Calculated properties

## K3MnN3 in C2/m
r2SCAN meta-GGA results
average volume per atom: 17.7 Å^3/atom

## triclinic diiron nickel tetraoxide in P1̄, no. 2
r²SCAN+U results
average volume per atom: 10.4 Å^3/atom

## cubic monogermane in I4̄3m, no. 217
r²SCAN+D4 results
average volume per atom: 14.7 Å^3/atom

## trigonal RbAlSe₂O₈ in P3̄m1, no. 164
r2SCAN meta-GGA results
average volume per atom: 15.9 Å^3/atom

## rhombohedral Ir₂RhCoFe₄ in R3̄m, no. 166
r2SCAN meta-GGA results
average volume per atom: 13.1 Å^3/atom

## Ir4Cu2B3 in Amm2
DFT (PBE) results
average volume per atom: 11.5 Å^3/atom

## cubic manganous sulfide in Pm3̄m, no. 221
r2SCAN meta-GGA results
average volume per atom: 16.1 Å^3/atom
experimental value: MnS (F-43m): volume = 21.95 Å³/atom (diffraction)

## monoclinic PdLi₂As₂ in P2₁/c, no. 14
r2SCAN meta-GGA results
average volume per atom: 17.1 Å^3/atom

## rhombohedral ordered Mg₁.₅Zn₁.₅N₂ in R32, no. 155
HSE06 hybrid DFT results
average volume per atom: 11.5 Å^3/atom

## orthorhombic Be₂Li₂O₃ in Pnnm, no. 58
r2SCAN meta-GGA results
average volume per atom: 7.3 Å^3/atom

## trigonal GaInSrH₂ in P3m1, no. 156
r2SCAN meta-GGA results
average volume per atom: 17.7 Å^3/atom

## TmPtZn4 in P63/mmc
r2SCAN meta-GGA results
average volume per atom: 16.5 Å^3/atom